Simulation summary

Formula; Space group; System; Theory; Remark; Result; experiment
perovskite KMgF3; Pm-3m; -; DFT-PBEsol; -; "density ρ 3.160 g/cm3; average nearest-neighbor distance ⟨dNN⟩ 2.157 Å; cell length a 3.985 Å; average nearest-neighbor distance at the 6-coordinate Mg site 1.992 Å"; density 3.15 g/cm³ (perovskite, single crystal, 293 K, bulk density), a = 3.973 Å (perovskite, pseudocubic one-formula cell)
Pb3SnTi2O9; P4mm; -1% biaxial strain in the (001) plane; HSE03; -; calculated bandgap energy 2.66 eV; -
Co1 Ge2 Ni3 Si2; Pm; -; DFT-PBEsol; -; density of states within about 0.2 eV of the Fermi energy 0.301 states/eV per atom; -
Ga2 In1 Sb3; P3m1; -; DFT (LDA); -; frequency of the lowest Γ-point optical mode (negative values denote imaginary frequencies) 33.35 cm-1; -
PbTiO3; Amm2; -; DFT-PBE; -; calculated bandgap energy 2.15 eV; -
N3 V1 W2; P-6; -; DFT-PBEsol; doubtful; net spin moment 0.03 μ_B/atom; -
MAX-phase V2GaN; -; -2% [0001] uniaxial strain; DFT-PBE; -; mean strain normal to the load axis 0.763 %; -
Zr3C2; R3m; -; DFT (LDA); -; volume per atom 15.0 Å^3/atom; -
Ag1 Au3 Pd4; C2/m; -; DFT-PBE; -; E_form -0.07 eV/atom; -
Ag1 Mo1; P-6m2; -; DFT-r2SCAN; -; "density of states within about 0.2 eV of the Fermi energy 0.709 states/eV per atom; mean Fermi speed 6.236 10⁵ m/s"; -
ordered In0.5Ga0.25Al0.25N; Pm; +3% equibiaxial strain in (010); PBE0@PBE; -; calculated bandgap energy 2.05 eV; -
hexagonal lanthana; -; P = 9 GPa; vdW-DF-C09; -; calculated bandgap energy 3.75 eV; La2O3 (P-3m1) at ambient pressure: band gap 5.5 eV (optical edge)
Y2TiSiO7; Cm; -; DFT-r2SCAN; -; E_form -3.56 eV/atom; -
Nb1 O4 Ti1; Pmn21; (100) plane strained biaxially by +2.4%, remaining dimensions unchanged; DFT-PBEsol; -; "density of states within about 0.4 eV of the Fermi energy 0.416 states/eV per atom; ΔE vs. the undeformed cell 17.73 meV/atom; mean in-plane stress (negative in compression) 10.46 GPa"; -
Co1 Cu2 Ni1; I-4m2; -; DFT-PBEsol; -; "density of states within about 0.2 eV of the Fermi energy 1.244 states/eV per atom; mean Fermi speed 2.131 10⁵ m/s; spin polarization near the Fermi level -72.23 %; max. atomic spin moment ms 1.522 μ_B; unscreened plasma energy averaged over polarisation directions 5.818 eV; ab-plane unscreened plasma frequency 5.843 eV"; -
ordered W0.25Mo0.75Te2; Imm2; (010) plane strained biaxially by +2%, remaining dimensions unchanged; rev-vdW-DF2; -; "harmonic average of the effective mass of holes over crystal directions 1.308 m_0; ΔE vs. the undeformed cell 9.257 meV/atom; mean in-plane stress (negative in compression) 2.897 GPa"; -
Nb2 O10 Ta1 V1; Pm; P = 4 GPa; PBE+U; -; harmonic average of the effective mass of holes over crystal directions 2.177 m_0; -
As2 Ba1 Ir1 Mn1; I-4m2; -; SevenNet-0 (machine-learned potential); -; volume per atom 21.9 Å^3/atom; -
B1 La1 N2; P-1; +3% equibiaxial strain in (010); DFT-PBEsol; -; effective mass of electrons 1.27 m_0; -
NiAs-type chromium monotelluride; -; -2.4% equibiaxial strain in (11-20); SevenNet-l3i5 (machine-learned potential); -; volume per atom 22.7 Å^3/atom; unstrained CrTe (P63/mmc): volume 21.31 Å³/atom (diffraction)
Co1 Fe1 Mn2; Pmm2; -; DFT-PBE; doubtful; "polycrystalline transverse sound velocity 4.299 km s⁻¹; θD from the mean sound velocity 651.4 K"; -
Nb1 Re1 S4; -; two-dimensional (2D) nanosheet, in-plane strain: +1.2%, biaxial; DFT-PBEsol; -; "average nearest-neighbor distance ⟨dNN⟩ 2.397 Å; thickness t measured between outermost atomic centres 3.164 Å; minimum distance from Re to its nearest neighbors 2.385 Å; maximum first-shell bond length around rhenium 2.394 Å"; -
Ti2N2O; Cc; -; DFT-PBEsol; -; volume per atom 10.3 Å^3/atom; -
Al1 O6 Sc1 Y2; P-6m2; -0.5% equibiaxial strain in (0001); MACE-MPA-0 (machine-learned potential); -; frequency of the lowest Γ-point optical mode (negative values denote imaginary frequencies) 99.80 cm-1; -